Pd2AlS3 (Cm) by DFT (PBEsol) => V/N 18.5 A^3/atom
CaNbIr2Al (F222) by r2SCAN+SOC => V/N 19.2 A^3/atom
AuInTe₂ (I4̄2m) by r2SCAN+SOC => V/N 34.8 A^3/atom
Y2RhPd (I4/mmm) by PET-MAD-S 1.6 (machine-learned potential) => V/N 20.7 A^3/atom
NiPd₃Au₂Zn₂ (Fmmm) by r2SCAN meta-GGA => V/N 14.7 A^3/atom
In₃Al₂Sb₅ (Imm2) by PET-OMat-S (machine-learned potential) => V/N 33.8 A^3/atom
HfAuAl (P6̄m2) by PET-OMat-S (machine-learned potential) => V/N 18.2 A^3/atom
CuInS₂ (Pnma) by r2SCAN meta-GGA => V/N 19.5 A^3/atom; vs experiment: CuInS2 (I-42d): volume 21.22 Å³/atom (diffraction)
Cd₂MgZnSTe₃ (Cm) by PET-OMat-S (machine-learned potential) => V/N 31.5 A^3/atom
TiNb₂Mo₄Al (C2/m) by PET-OMat-S (machine-learned potential) => V/N 16.3 A^3/atom
Ra2PdO3 (Immm) by DFT (PBEsol) => V/N 18.3 A^3/atom
Rh3Pt (P63/mmc) by r2SCAN+SOC => V/N 14.2 A^3/atom